Simulation summary

r²SCAN run on OSrTeZn (No. 160) finished: cell volume per atom = 23.4 A^3/atom
r²SCAN run on rhombohedral barium cerate (No. 167) finished: cell volume per atom = 17.2 A^3/atom [measured: volume = 17.32 Å³/atom (diffraction)]
r²SCAN run on Ca-Y-Cu-Zn compound CaY₅Cu₂Zn₂ (No. 123) finished: cell volume per atom = 24.7 A^3/atom
GGA-PBEsol run on phosphorus oxynitride (PON) (No. 62) finished: cell volume per atom = 15.0 A^3/atom
r²SCAN run on IPZn₂ (No. 122) finished: cell volume per atom = 25.7 A^3/atom
r²SCAN run on K₂LaAu₂Se₂ (potassium lanthanum gold selenide) (No. 166) finished: cell volume per atom = 30.9 A^3/atom
r2SCAN+rVV10 run on Ca₅P₈ (calcium phosphide) (No. 2) finished: cell volume per atom = 22.2 A^3/atom
r2SCAN+rVV10 run on BrClZr (No. 164) finished: cell volume per atom = 23.1 A^3/atom
r²SCAN run on Ca2NiCd (Cmcm) finished: cell volume per atom = 24.4 A^3/atom
r2SCAN+rVV10 run on Ca₃HgO₄ (calcium mercury oxide) (No. 12) finished: cell volume per atom = 14.7 A^3/atom
GGA-PBEsol run on LaRh₃B (lanthanum rhodium boride) (No. 221) finished: cell volume per atom = 15.1 A^3/atom [measured: volume = 15.42 Å³/atom (diffraction)]
r²SCAN run on F₅Li₂NbO (No. 8) finished: cell volume per atom = 10.7 A^3/atom
r²SCAN run on Ca-Zn-Ga compound CaZnGa (No. 44) finished: cell volume per atom = 20.7 A^3/atom
r²SCAN run on KP₂SiZn (No. 12) finished: cell volume per atom = 21.8 A^3/atom
r²SCAN run on zinc-blende cadmium sulfide finished: cell volume per atom = 25.4 A^3/atom [measured: volume = 24.81 Å³/atom (diffraction)]
r²SCAN run on B₂K₃O₆Y (No. 58) finished: cell volume per atom = 14.7 A^3/atom